How well do first-principles methods describe BaMg2Bi2 (P-3m1)?

Lattice constant c
- experiment: 8.22 Å (Al2CaSi2 type, X-ray diffraction)
- calculated, DFT (PBEsol): 8.167 Å
- calculated, DFT (r2SCAN): 8.295 Å
- calculated, DFT (PBE): 8.328 Å
- calculated, DFT (LDA): 8.105 Å

Density
- experiment: 5.95 g/cm³ (Al2CaSi2 type, X-ray density)
- calculated, HSEsol: 6.03 g/cm³
- calculated, DFT (LDA): 6.169 g/cm³
- calculated, DFT (PBE): 5.746 g/cm³
- calculated, DFT (PBEsol): 6.023 g/cm³
- calculated, r2SCANh: 5.87 g/cm³
- calculated, r2SCAN+rVV10: 5.93 g/cm³
- calculated, hybrid DFT (HSE06): 5.87 g/cm³
- calculated, DFT (r2SCAN): 5.85 g/cm³

Volume
- experiment: 33.63 Å³/atom (diffraction)
- calculated, DFT (PBEsol): 33.3 Å³/atom
- calculated, AM05: 33.82 Å³/atom
- calculated, SevenNet-l3i5 (machine-learned potential): 35.15 Å³/atom
- calculated, HSEsol: 33.24 Å³/atom
- calculated, DFT (PBE): 34.9 Å³/atom
- calculated, DFT (r2SCAN): 34.31 Å³/atom
- calculated, MACE-MPA-0 (machine-learned potential): 34.65 Å³/atom
- calculated, r2SCANh: 34.18 Å³/atom
- calculated, rev-vdW-DF2: 35.7 Å³/atom
- calculated, AFQMC on the volume (with the RPA's size correction): 33.44 Å³/atom
- calculated, PBE+D3(BJ): 33.29 Å³/atom
- calculated, hybrid DFT (HSE06): 34.17 Å³/atom
- calculated, the RPA on the volume (on PBEsol's orbitals): 33.29 Å³/atom
- calculated, DFT (LDA): 32.51 Å³/atom

Lattice constant a
- experiment: 4.86 Å (diffraction)
- calculated, DFT (LDA): 4.811 Å
- calculated, DFT (r2SCAN): 4.875 Å
- calculated, DFT (PBE): 4.919 Å
- calculated, DFT (PBEsol): 4.852 Å